Calculated properties

niobium diselenide in R3m | rev-vdW-DF2 | mean atomic volume 21.5 Å^3/atom [measured: NbSe2 (P-6m2): volume = 21.56 Å³/atom (diffraction)]
SiGeS2Se2 in C2/m, 2 + 2 superlattice | HSE06+D3 | mean atomic volume 28.9 Å^3/atom
CsRbZn2P2 in P-3m1 | CAM-B3LYP | theoretical E_g 3.85 eV
VPt2Ga in P63/mmc | DFT-PBEsol | crystal density 13.85 g cm⁻³ | mean nearest-neighbour distance 2.568 Å | lattice parameter a 4.189 Å | c-axis lattice parameter 8.057 Å | average nearest-neighbor distance around V (CN = 14) 2.916 Å
Ta2RhAuCo2Cd2 in P-4m2, 2 + 2 superlattice | DFT-PBEsol | magnetization M 0.14 μ_B/atom
CoSiGe in P4/nbm, 2 + 2 superlattice | DFT-r2SCAN | D(E) averaged from about 0.4 eV below to about 0.4 eV above E_F 0.367 states/eV per atom
CuAl2-type Ta2Ni in I4/mcm | LAK | D(E) averaged from about 0.4 eV below to about 0.4 eV above E_F 0.810 states/eV per atom
cubic perovskite barium zirconate | DFT (LDA) (remark: doubtful: it includes the strain energy of another functional's geometry) | enthalpy of formation -3.67 eV/atom [measured: formation enthalpy = -423.2 kcal/mol (298 K)]